According to MACE-MPA-0 (machine-learned potential), HfZrGe2O8 (space group I-4m2) (remark: without LO-TO splitting) has a top optical phonon of 850 cm-1.

Experiment gives NbN (phase not stated) at ambient pressure a band gap of 0 eV (a metal, no gap). At the AM05 level, WC-type niobium nitride (space group P-6m2) (under an applied pressure of 3 GPa) shows a calculated band gap of 0.00 eV.

According to GW (G₀W₀@PBEsol), KLaHf2O6 (space group Amm2) has a calculated smallest direct gap of 5.673 eV.

At the SevenNet-0 (machine-learned potential) level, hexagonal Mo2N3Nb (space group P-6) shows an energy of formation of -0.41 eV/atom.

According to DFT (PBEsol), LiAuTe (space group Cmcm) has a density of 8.075 g/cm³, a mean distance to the nearest neighbour of 2.823 Å, a lattice constant a of 4.644 Å, a lattice constant b of 7.878 Å, a lattice constant c of 7.452 Å and a mean distance from the Li site to its 6 nearest neighbours of 3.218 Å.

At the DFT-LDA level, C3Si5 (space group Cmm2) (remark: doubtful: it includes the strain energy of another functional's geometry) shows an energy of formation of 0.45 eV/atom.

At the DFT (PBE) level, tetragonal AlAs2Ga (space group P-4m2) (+1.6% isotropic strain within the (001) plane) shows a volume of 24.3 Å³/atom.

At the DFT (PBEsol) level, hexagonal titanium (space group P6/mmm) shows a lowest optical phonon at the zone centre (negative if imaginary) of 138.5 cm⁻¹.

According to GW (G₀W₀@PBEsol), cubic HfPtSi (space group F-43m) (under an applied pressure of 16 GPa) has a calculated smallest direct gap of 2.776 eV.

At the DFT (PBEsol) level, YGaAl2N4 (space group P-42m) shows a bulk modulus of 165 GPa.

In the lab, Si (Ia-3) shows a band gap of 0.03 eV (BC8, direct). According to DFT-LDA, BC8 silicon has a calculated band gap of 0.00 eV.

According to DFT-LDA, ZrN (space group P63/mmc) (+1.5% uniaxial strain along [11-20], other dimensions held) has a mean distance to the nearest neighbour of 2.264 Å, a shortest distance from Zr to its first shell of neighbours of 2.264 Å and a longest distance from Zr to its first shell of neighbours of 2.283 Å.

At the DFT (PBE) level, rhombohedral AlInO6Zn3 (space group R3m) shows a lattice constant a of 3.295 Å, a lattice constant c of 41.89 Å, a density of 5.489 g/cm³ and a mean distance to the nearest neighbour of 1.977 Å.

At the DFT-LDA level, rhombohedral Nb3P5Ta2 (space group R-3m) shows a density of states within about 0.2 eV of the Fermi level of 0.638 states/eV per atom.

At the DFT (PBE) level, monoclinic Li2NbO6Ta (space group C2) (-4.5% biaxial strain parallel to (001), zero out-of-plane strain) shows a mean electron mass of 1.27 m_e.

Experiment gives unstrained InAs (F-43m) a band gap of 0.36 eV. At the hybrid DFT (HSE06) level, zinc-blende indium arsenide (space group F-43m) (-2% isotropic strain within the (001) plane) shows a calculated band gap of 0.47 eV.

According to DFT (r2SCAN), trigonal HfN3NbTi (space group P-3m1) (P-3m1 configuration, 0% heteroatomic pairs) has a density of states within about 0.4 eV of the Fermi level of 0.388 states/eV per atom and an energy relative to the P3m1 order of 13.33 meV/atom.

At the DFT (PBE) level, Zr2Al (space group I4/mcm) shows a volume of 21.0 Å³/atom.

At the DFT (PBEsol) level, orthorhombic B4CoFeNi2 (space group Pmm2) (shear strain of +4.5% between the [100] and [010] directions) shows a net moment of 0.15 μB/atom.

When CsSnCl3 (Pm-3m) is measured, a = 5.504 Å (diffraction). When CsSnCl3 (monoclinic, P21/c) is measured, the density is 3.46 g/cm³ (single crystal, X-ray density). At the DFT (PBEsol) level, cubic cesium tin chloride shows a density of 3.583 g/cm³, a mean distance to the nearest neighbour of 2.975 Å, a lattice constant a of 5.495 Å and a mean distance from the Sn site to its 6 nearest neighbours of 2.747 Å.

At the DFT (PBEsol) level, tetragonal Al2AsP (space group P-4m2) shows a lowest optical phonon at the zone centre (negative if imaginary) of 113.4 cm⁻¹.

At the optB88-vdW level, L10 NiCu (space group P4/mmm) (+1% uniaxial strain along [110], other dimensions held) shows a mean Fermi velocity of 2.739 10⁵ m/s, an energy relative to the unstrained cell of 0.924 meV/atom and a uniaxial stress, positive in tension of 2.296 GPa.

At the MACE-MPA-0 (machine-learned potential) level, orthorhombic AsNb3P3Ta (space group Pmm2) shows a lowest optical phonon at the zone centre (negative if imaginary) of 79.15 cm⁻¹.

In experiments on MnSb (NiAs type, P63/mmc), the ordered moment is 3.3 μB (powder, for Mn, 293 K, magnetic form factor extrapolated to zero scattering vector, neutron diffraction). At the PW91 level, orthorhombic manganese antimonide (space group Cmcm) shows a density of states within about 0.4 eV of the Fermi level of 0.670 states/eV per atom and a largest spin moment on one atom of 3.338 μB.

At the DFT (PBEsol) level, tetragonal O9Pb3Ru2Sn (space group P4/mmm) (+1.5% isotropic strain within the (110) plane) shows a lattice constant a of 3.990 Å, a lattice constant c of 12.12 Å, a density of 9.355 g/cm³, a mean distance to the nearest neighbour of 2.143 Å, a shortest distance from Ru to its first shell of neighbours of 1.956 Å and a longest distance from Ru to its first shell of neighbours of 1.995 Å.

Measurements on Ni (Fm-3m) at ambient pressure find a saturation moment per atom of 0.606 μB (at absolute zero). At the DFT (r2SCAN) level, fcc nickel (under an applied pressure of 3 GPa) shows a net moment of 0.72 μB/atom.

Experiment gives unstrained TiO2 (rutile, P42/mnm) a highest zone-centre phonon of 24.78 THz (B2g mode, Raman scattering). At the DFT-LDA level, tetragonal titanium dioxide (space group P4_2/mnm) (keeping the SnO2 lattice) (remark: without LO-TO splitting) shows a top optical phonon of 660 cm-1.

At the DFT (PBEsol) level, monoclinic H4N2SeZn (space group P2_1) shows a mean electron mass of 0.47 m_e.

At the DFT (PBE) level, monoclinic Pb3S2Se (space group C2/m) (shear strain of +3% between the [001] and [010] directions) shows a calculated smallest direct gap of 0.440 eV.

According to PET-MAD-S 1.6 (machine-learned potential), cubic CdLiPtSn (space group F-43m) (keeping the LiMgPtSn lattice) (remark: without LO-TO splitting) has a top optical phonon of 327 cm-1.

At the DFT (PBE) level, tetragonal Cd3Cu3P4 (space group P-42m) (under an applied pressure of 6 GPa) shows a lattice constant a of 5.732 Å, a lattice constant c of 5.609 Å, a density of 5.873 g/cm³, a mean distance to the nearest neighbour of 2.410 Å, a shortest distance from Cu to its first shell of neighbours of 2.313 Å and a longest distance from Cu to its first shell of neighbours of 2.315 Å.

At the DFT (PBEsol) level, monoclinic La2LuO6Y (space group Pm) shows a volume of 14.4 Å³/atom.